First-principles data

- Sr2Ru2NiIrAs4 (space group C222, no. 21), -3.6% isotropic strain within the (010) plane: HSE06 (remark: without LO-TO splitting) ω_max(Γ) 316 cm-1
- Rh2Co3Ni (space group C2/m, no. 12), uniaxial [001] strain of +2%, laterally clamped: r²SCAN net magnetization 1.40 μ_B/atom
- V2Fe (space group Cmcm, no. 63): PBEsol average volume per atom 11.8 A^3/atom
- CaF2-type PtAl2: OFR2 enthalpy of formation -0.92 eV per atom [experimental value: formation enthalpy = -252 kJ/mol, or -0.8706 eV/atom (quoted from the de Boer and Pretorius compilations)]
- HfAuAl (space group F-43m, no. 216): r²SCAN ν (Hill average) 0.288, longitudinal wave velocity of the polycrystalline aggregate 4.539 km s⁻¹, polycrystalline transverse sound velocity 2.474 km s⁻¹, θD^el 301.6 K
- BaZrN2O8 (space group P-3m1, no. 164): SevenNet-l3i5 (machine-learned potential) shear modulus (VRH average) 48.09 GPa, VRH Young's modulus 122.7 GPa, elastic tensor component C11 179.2 GPa, elastic tensor component C12 80.56 GPa, elastic tensor component C13 51.00 GPa, elastic tensor component C33 121.6 GPa
- InAl4P5 (space group I-4, no. 82): PBEsol static dielectric constant κ 11.1
- Sr3HgF8 (space group Pm-3m): PBEsol bulk modulus B0 80 GPa
- NbTiRuC (space group P-6m2): PET-OMAD-S (machine-learned potential) shear modulus (VRH average) 71.19 GPa, VRH Young's modulus 193.2 GPa, elastic tensor component C11 366.4 GPa, elastic tensor component C12 140.3 GPa, elastic tensor component C13 152.2 GPa, elastic tensor component C33 413.4 GPa
- Nb5Ru (space group P4/mmm), +0.8% uniaxial strain along [100]: r²SCAN+rVV10 theoretical E_gap 0.00 eV
- YScAl2N4 (space group P4mm, no. 99): r²SCAN (remark: without LO-TO splitting) ω_max(Γ) 832 cm-1
- LaZrB4 (space group P6/mmm, no. 191): mBEEF average DOS within approximately ±0.2 eV of the Fermi level 0.297 states/eV per atom
- Al4N3P (space group I-42m, no. 121), lattice parameters set to Ga4N3P values: HLE17 theoretical E_gap 1.78 eV
- MgAl3O (space group Pm-3m, no. 221): HSE06 (remark: without LO-TO splitting) ω_max(Γ) 242 cm-1
- WNbSiN (space group Pmm2, no. 25): HSE06 average DOS within approximately ±0.2 eV of the Fermi level 0.260 states/eV per atom, average Fermi velocity 6.099 10⁵ m/s
- Ca5TeSe4 (space group Immm), at 1.5 GPa: HSE06 theoretical Eg (direct) 2.715 eV
- Mg2HgN2 (space group C2/m, no. 12): r²SCAN theoretical E_gap 1.35 eV
- YNbO4 (space group P2_1/c, no. 14): PBEsol polycrystalline transverse sound velocity 4.016 km s⁻¹, θD^el 568.3 K
- InAl3Ga2N6 (space group Cm, no. 8): HSE12s (remark: doubtful: it includes the strain energy of another functional's geometry) enthalpy of mixing ΔH_mix from the P31m end members InGa5N6 and InAl5N6 -9.276 meV atom⁻¹
- MgZnSSe (space group R3m, no. 160), at p = 1.5 GPa: PBEsol lowest ω_opt(Γ) (< 0 if imaginary) 36.31 cm-1, one-third of the trace of the high-frequency dielectric tensor 5.559, polarization-averaged long-wavelength refractive index 2.358, birefringence (ne − no) -0.051
- Pb2SrHf2O7 (space group I4/mmm, no. 139): PET-MAD-S 1.6 (machine-learned potential) average volume per atom 14.8 A^3/atom
- Rb3AuI2 (space group Immm, no. 71): PBEsol polycrystalline transverse sound velocity 1.103 km s⁻¹, θD^el 102.3 K
- LaAu4Ag2 (space group I4/mmm, no. 139): WC average volume per atom 19.8 A^3/atom
- double perovskite Ba2ScSbO6, +0.75% isotropic strain within the (001) plane: optB88-vdW average volume per atom 14.5 A^3/atom
- HfPtSSe3 (space group P3m1, no. 156), ε_biax = +4.5% in the (0001) plane, all other strains zero: HSE06+D3 (remark: without LO-TO splitting) ω_max(Γ) 283 cm-1
- MgRuAs (space group P-62m, no. 189): LDA average DOS within approximately ±0.2 eV of the Fermi level 0.417 states/eV per atom
- LiAlI4 (space group I-4, no. 82), -0.5% isotropic strain within the (100) plane: r²SCAN (remark: without LO-TO splitting) ω_max(Γ) 336 cm-1
- TiNbAl (space group P63/mmc): WC average DOS within approximately ±0.2 eV of the Fermi level 0.472 states/eV per atom
- BaSr3Mg2AsP3 (space group Cm, no. 8): mBEEF enthalpy of mixing ΔH_mix from the Cm end members BaSr3Mg2As4 and BaSr3Mg2P4 1.197 meV atom⁻¹
- Hf2Ti2CN3 (space group P4mm, no. 99): r²SCAN resistivity ρ at 300 K 27.4 μΩ·cm
- Sr2Ca2SbBiO (space group I4mm, no. 107), ε_[001] = -1%, uniaxial: PBEsol (remark: doubtful) one-third of the trace of the high-frequency dielectric tensor 9.588, polarization-averaged long-wavelength refractive index 3.096
- WNbAs2P2 (space group Cm): LDA (remark: doubtful: it includes the strain energy of another functional's geometry) enthalpy of formation -0.46 eV per atom